[r²SCAN] ordered CaMg0.5Cd1.5 in P6_3/mmc: cell volume per atom = 25.5 Å^3/atom
[HSE] CuLaOTe in P4/nmm: calculated band gap = 2.21 eV [lab value: band gap = 2.31 eV (298 K, bulk sample)]
[r²SCAN] ZnKAs in P-6m2: ρ = 3.76 g cm⁻³, decomposition energy ΔEd (compound minus competing phases) = 9 meV/atom, energy of cohesion = 2.33 eV per atom
[GGA-PBE] GaZr3 in I-4: net magnetization = 0.00 μ_B/atom
[linear response in PBEsol] ZnAuCuTi in F-43m: EPC constant λ = 0.51
[HSE] RbSbPF9 in R3m: calculated minimum direct band gap = 7.33 eV
[r2SCAN+rVV10 with independent particles and HSE06's gap, where absorption reaches 1 per μm] KGe3TaO9 in P-6c2, gap: HSE06, wavelength: 589, thickness: 500 (remark: by direct transitions alone, 0.33 eV above the indirect gap): optical absorption edge taken at α = 1 μm⁻¹ = 5.94 eV
[rev-vdW-DF2] PdMgK2F6 in I4/mmm, treated as non-magnetic: cell volume per atom = 15.0 Å^3/atom
[anisotropic Eliashberg theory in PBEsol] Pd5Ba in P6/mmm: critical temperature within the anisotropic Migdal–Eliashberg formalism = 0.1 K
[r2SCAN+rVV10] Ta2O11C4 in Cmmm: ρ = 3.99 g cm⁻³, energy of cohesion = 6.52 eV per atom
[r²SCAN] AlSrF5 in I4/m: cell volume per atom = 12.7 Å^3/atom [lab value: AlSrF5 (P21/c): volume = 12.76 Å³/atom (295 K, diffraction)]
[r²SCAN] calcite-type InBO3 in R-3c: cell volume per atom = 10.5 Å^3/atom [lab value: volume = 10.36 Å³/atom (296 K, diffraction)]
[r2SCAN+rVV10] Lu2Te3 in Fddd: cell volume per atom = 32.5 Å^3/atom
[r²SCAN] ScMoTc2 in Fm-3m: ρ = 8.97 g cm⁻³, decomposition energy ΔEd (compound minus competing phases) = 54 meV/atom, energy of cohesion = 5.73 eV per atom, D(EF) = 0.87 per eV per atom
[HSE] SbPO4 in P21/m: calculated minimum direct band gap = 5.88 eV
[r2SCAN, harmonic] Sn2CuIrHf2 in I-42d, element: Sn: frequency of the lowest-lying optic mode at the Brillouin-zone centre (r²SCAN, imaginary taken as negative) = 81 cm^-1, frequency of the top phonon branch at Γ at the r2SCAN level, ignoring LO-TO splitting = 209 cm^-1, r2SCAN frequency of the softest cell-doubling mode (imaginary shown as negative) = 61 cm^-1, largest-magnitude imaginary frequency in the r2SCAN phonon spectrum (shown as negative, 0 if none) = 0 cm^-1, highest frequency in the r²SCAN phonon dispersion = 214 cm^-1, r²SCAN mean phonon frequency = 145 cm^-1
[HSE] InAuO2 in P6_3/mmc: calculated band gap = 1.06 eV
[PBEsol, fully quasi-harmonic] PrB2C2 in I4/mcm: average linear CTE at room temperature from full quasi-harmonic PBEsol calculations = 5.7 ppm/°C
[r²SCAN] Al3NiGe in R-3m: net magnetization = 0.00 μ_B/atom
[r2SCAN+rVV10] CaSiF6 in R-3: cell volume per atom = 12.5 Å^3/atom
[evGW0 from r2SCAN] NaCl-type BaO: minimum vertical QP gap in eigenvalue-only self-consistent GW with fixed W (evGW0) = 4.06 eV [lab value: smallest direct gap = 3.98 eV (NaCl type, single crystal, 2 K, direct gap at X point)]
[Boltzmann equation in r2SCAN] Rb2TeO3 in P-3, temperature: 300: average phonon linewidth-to-frequency ratio at room temperature from the Boltzmann transport equation with r2SCAN = 18.9 %
[G0W0 with spin-orbit coupling] RhInF6 in R-3: calculated band gap = 5.07 eV
[r²SCAN] Pt2Tl in P63/mmc: heat of formation = 0.04 eV per atom
[r2SCAN+D4] Hg2SbF7 in C2/m: ρ = 6.14 g cm⁻³, decomposition energy ΔEd (compound minus competing phases) = -16 meV/atom
[r²SCAN] Na3SbO3 in I-43m: cell volume per atom = 15.1 Å^3/atom
[HSE] Sb5O7I in P-62c: calculated minimum direct band gap = 3.56 eV, calculated Eg^SOC = 3.30 eV [lab value: Sb5O7I (2MC, P21/c): optical gap = 3.3 eV (single crystal, 298 K, optical absorption edge)]
[Boltzmann equation in r2SCAN] PdSm2BaO5 in P4/mbm, temperature: 300: average κL at room temperature (BTE, r2SCAN) = 3.23 W/m-K, minimum over directions of the r2SCAN lattice thermal conductivity (LTC) at room temperature = 3.02 W/m-K, maximum-to-minimum directional phonon thermal conductivity ratio at room temperature from the r²SCAN functional = 1.2, mean relative phonon linewidth at room temperature (r2SCAN) = 2.7 %, r2SCAN BTE coherent share of κ_lat at room temperature = 13 %
[r²SCAN] Ga2Ra3N4 in Pnna: ρ = 8.27 g cm⁻³, decomposition energy ΔEd (compound minus competing phases) = -6 meV/atom, energy of cohesion = 3.81 eV per atom
[r²SCAN] LaBiB2O6 in P1: ρ = 5.93 g cm⁻³, decomposition energy ΔEd (compound minus competing phases) = 36 meV/atom, energy of cohesion = 6.19 eV per atom
[r²SCAN] BaSrH3 in P3m1: ρ = 3.77 g cm⁻³, energy of cohesion = 2.70 eV per atom, D(EF) = 0.208 per eV per atom
[r²SCAN] NbGa3Ra3Si2O14 in P321: net magnetization = 0.00 μ_B/atom